Calculated properties

r²SCAN run on Ti2Ni5Cu (I4/mmm) finished: volume per atom = 11.6 Å³ per atom
r²SCAN run on Ti8Ir7Al15 (Imm2) finished: volume per atom = 15.0 Å³ per atom
r²SCAN run on Au5GeBi2 (Cm) finished: volume per atom = 21.3 Å³ per atom
r²SCAN run on VCuZn3 (C2/m) finished: volume per atom = 13.4 Å³ per atom
r²SCAN run on YCu6Al6 (Immm) finished: volume per atom = 14.3 Å³ per atom
r²SCAN run on Al (P-62m) finished: volume per atom = 16.2 Å³ per atom [observed: Al (Fm-3m): volume = 16.60 Å³/atom (diffraction)]
r2SCAN+rVV10 run on K2Sb2Te3Se (P1) finished: volume per atom = 37.3 Å³ per atom
r2SCAN+U run on Ac2MgVO6 (R-3) finished: volume per atom = 12.5 Å³ per atom
r²SCAN run on FePd9Cu2 (P4/mmm) finished: volume per atom = 14.2 Å³ per atom
r²SCAN run on Na3Cm2(BO3)3 (Amm2) finished: volume per atom = 11.8 Å³ per atom
r²SCAN run on Fe2Ni5Cu (I4/mmm) finished: volume per atom = 11.0 Å³ per atom
r²SCAN run on Ba7PdAu4 (Cm) finished: volume per atom = 39.8 Å³ per atom
r²SCAN run on Hf2Cu7 (C2/m) finished: volume per atom = 13.5 Å³ per atom
r²SCAN run on Y6GeTe2S3 (C2/m) finished: volume per atom = 24.6 Å³ per atom
r²SCAN run on Sc2Ir5SnSi2 (P4/mbm) finished: volume per atom = 15.7 Å³ per atom
r2SCAN+rVV10 run on CsYMgSe3 (P2_1/m) finished: volume per atom = 32.4 Å³ per atom
r²SCAN run on Sc5ZrP6 (C2/m) finished: volume per atom = 18.7 Å³ per atom
r²SCAN run on BeInF3 (Pnma) finished: volume per atom = 14.5 Å³ per atom
r²SCAN run on Cs2K2IrO4 (C2/m) finished: volume per atom = 21.7 Å³ per atom
r2SCAN+U run on Rb2UI6 (P21/c) finished: volume per atom = 47.9 Å³ per atom
r²SCAN run on K6Cd2O5 (Cm) finished: volume per atom = 21.7 Å³ per atom
r²SCAN run on Ni3ZnB (P6_3/mmc) finished: volume per atom = 10.3 Å³ per atom
r2SCAN+U+rVV10 run on Tl2CoI4 (P2_1/m) finished: volume per atom = 38.6 Å³ per atom
r²SCAN run on NaLi4Cl5 (C2/m) finished: volume per atom = 17.8 Å³ per atom
r2SCAN+rVV10 run on YSb3Se6 (P2_1/m) finished: volume per atom = 27.7 Å³ per atom
r2SCAN+rVV10 run on KSbOSe (Cc) finished: volume per atom = 25.9 Å³ per atom
r²SCAN run on Sc4MnRu3 (I4/mmm) finished: volume per atom = 16.9 Å³ per atom
r²SCAN run on RhPt2Ga2 (P-3m1) finished: volume per atom = 15.4 Å³ per atom
r²SCAN run on SrNi2RhGa4 (R-3m) finished: volume per atom = 17.1 Å³ per atom
r²SCAN run on CaAgSn2 (Cmcm) finished: volume per atom = 26.5 Å³ per atom
r2SCAN+U+rVV10 run on KCuCrCl6 (C2) finished: volume per atom = 25.2 Å³ per atom
r²SCAN run on Ag3GeF9 (C2/c) finished: volume per atom = 14.7 Å³ per atom